Computed values

formula, symmetry, system, lab value, functional, remark, result
Cu3Au-type Ni3Sn, -, -, "Ni3Sn (P63/mmc): band gap = 0 eV (a metal, no gap)", HSEsol, -, calculated electronic band gap 0.0 eV
Pd2TeSeS2, P2_1, -, -, PET-MAD-S 1.6 (machine-learned potential), doubtful: it relaxed to a cell whose proportions differ from the given one's by over 8%, average volume per atom 24 Å³/atom
VWTa2C4, R-3m, -, -, PBEsol, -, optical reflectivity at a wavelength of 589 nm 51.91 %; real refractive index (589 nm) 2.485; optical constant k at λ = 589 nm 2.920; real refractive index (193 nm) 2.140; optical constant k at λ = 193 nm 2.378
CuNb2Sb3, P-4m2, -, -, PBEsol, -, K_0 135 GPa
RbTlIn2Cl4, P2/m, -, -, PBEsol, -, formation enthalpy -1.1 eV per atom
WRu3CoSi5, P4mm, -, -, r²SCAN+rVV10, -, density of states within about 0.2 eV of the Fermi energy 0.452 states/eV per atom
CsAgCdTe2, I-4m2, -, -, GW (G₀W₀@r²SCAN), -, calculated electronic band gap 2.0 eV
KPH, P1, -3% uniaxial strain along [100], -, HSE06, -, calculated E_g (direct) 2.718 eV; hole conductivity effective mass (directional harmonic mean) 1.326 m0
MnCo7, P-6m2, -, -, r2SCAN, doubtful, average volume per atom 11 Å³/atom
Si2CGe, Cm, -0.75% biaxial strain in the (001) plane, -, PET-OMat-S (machine-learned potential), -, average volume per atom 15 Å³/atom
CoFeBi2O8, Cmmm, external pressure of 3 GPa, -, HSE06, -, total magnetic moment per atom 0.4 Bohr magnetons per atom
TiMo3, R-3m, -3% biaxial strain in the (11-20) plane, -, PBEsol, -, density of states within about 0.2 eV of the Fermi energy 0.801 states/eV per atom; mean Fermi velocity ⟨v_F⟩ 5.264 10⁵ m/s; E(ε) − E(0) 33.17 meV/atom; mean in-plane stress σ_∥ (positive = tensile) -11.35 GPa
AuPb, P6_3/mmc, fixed AuSn cell, -, r²SCAN-L, -, density of states within about 0.2 eV of the Fermi energy 0.314 states/eV per atom; mean Fermi velocity ⟨v_F⟩ 12.46 10⁵ m/s
SnPt3Te8, P-3m1, -, -, rev-vdW-DF2, -, formation enthalpy -0.3 eV per atom
TaTi2C, Cmmm, -, -, PBEsol, -, formation enthalpy -0.4 eV per atom
CdZnO2, P3m1, +0.5% uniaxial strain along [1-100], -, r2SCAN, -, unit cell dimension a 3.405 Å; lattice parameter c 16.89 Å; crystal density 6.186 g/cm^3; mean nearest-neighbour distance 2.036 Å; distance from zinc to the closest atom in its first coordination shell 1.943 Å; maximum distance from Zn to its first-shell neighbors 2.043 Å